Task: estimate the DFT (r2SCAN) result for Ce3N6NdPr2 (C2/m).
Answer: formation energy -1.6 eV/atom

Task: estimate the r2SCAN shifted to the HSE06 gap result for CsO6TlV2 (C2/c).
Answer: onset of direct absorption at 1 per μm 4.12 eV, theoretical onset above band gap 0.19 eV, onset of direct absorption at 10 per μm 4.16 eV, direct absorption at 589 nm 0.00 per μm and efficiency of an ideal solar cell 0.5 μm thick by direct absorption 0.0 %

Q: What does DFT (r2SCAN) give for Pt2TiV5 (P-4m2)?
A: The nearest neighbours (V–V) is 2.40 Å, the nearest neighbours (Ti–V) is 2.42 Å and the nearest neighbours (Ti–Pt) is 2.69 Å.

Q: What does DFT (r2SCAN) give for AsBeGeP (I212121)?
A: The field gradient Vzz (Be) is 0.086 ×10²¹ V/m², the field gradient's asymmetry (Be) is 0.62, the quadrupole coupling size (Be) is 0.110 MHz, the highest NQR line (Be) is 0.059 MHz, the field gradient Vzz (Ge) is -0.71 ×10²¹ V/m² and the field gradient's asymmetry (Ge) is 0.02.

Q: What does DFT (r2SCAN) give for Ho2Ru3Ge5 (Ibam)?
A: The permittivity at 633 nm (ε1) is 11 and the permittivity at 633 nm (ε2) is 15.

Task: estimate the r2SCAN+U result for BaF7MgMo (P21/c).
Answer: formation energy -3.6 eV/atom

Task: estimate the DFT (r2SCAN) result for GaHf9In2 (P4/mmm).
Answer: volume 21 Å³/atom

Q: What does r2SCAN+rVV10 shifted to the HSE06 gap give for RbPb2PuCl8 (Pmmm)?
A: The refractive index at long wavelengths is 1.83, the electronic permittivity is 3.34, the refractive index at 589 nm is 1.86, the birefringence at long wavelengths is 0.019, the birefringence at 589 nm is 0.020 and the Abbe number is 42.

Task: estimate the r2SCAN+SOC result for Co4GaTi (F-43m).
Answer: orbital moments (spins along a, Ti) -0.021 μB and orbital moments (spins along a, Co) 0.073 μB

Q: What does DFT (r2SCAN) give for Hf2Ni3IrSi4 (P-4m2)?
A: The unscreened plasma energy of free electrons is 3.51 eV, the least unscreened plasma energy over polarisations is 3.42 eV, the lowest plasmon is 20.29 eV, the sunlight absorbed by an opaque piece is 48 %, the daylight through a 10 nm film is 23 % and the width of hyperbolic range is 0.00 eV.

Q: What does DFT (r2SCAN) give for GaPt3Zn2 (P-3m1)?
A: The electrons per atom (filled shells, Ga 4p) is 2.6 and the band centre from the Fermi level (filled shells, Ga 4p) is -4.93 eV.

Measurements on FeF2 (rutile, P42/mnm) find an ordered moment of 3.93 μB (single crystal, for Fe, high-energy nonresonant magnetic x-ray diffraction).
Q: What does hybrid DFT (HSE06) give for FeF2 (ferrous fluoride) (C2/m)?
A: The sizes of the largest moments within atomic spheres (Fe) is 3.45 μB.

Q: What does DFT (r2SCAN) give for Ga2IrRuSr (I-4m2)?
A: The absorption of a small sphere in water (400 to 700 nm) is 19 μm²/μm³ and the absorption of a small sphere in water (700 to 1350 nm) is 6.2 μm²/μm³.

Q: What does DFT (r2SCAN) give for MnNiPdPt (Pmmm)?
A: The electrons per atom (filled shells, Mn 3d) is 5.5, the band centre from the Fermi level (filled shells, Mn 3d) is -2.70 eV, the electrons per atom (filled shells, Ni 3d) is 8.8, the band centre from the Fermi level (filled shells, Ni 3d) is -1.74 eV, the electrons per atom (filled shells, Pd 4d) is 9.3 and the band centre from the Fermi level (filled shells, Pd 4d) is -3.25 eV.

Q: What does DFT (r2SCAN) give for DyGe2Ni (Immm)?
A: The colour CIELAB (L*) is 76, the colour CIELAB (a*) is -2, the colour CIELAB (b*) is 4 and the colour CIELAB (C*) is 4.

Q: What does DFT (r2SCAN) give for Ga4NiRh2Sr (R-3m)?
A: The states at the Fermi level is 0.44 per eV per atom.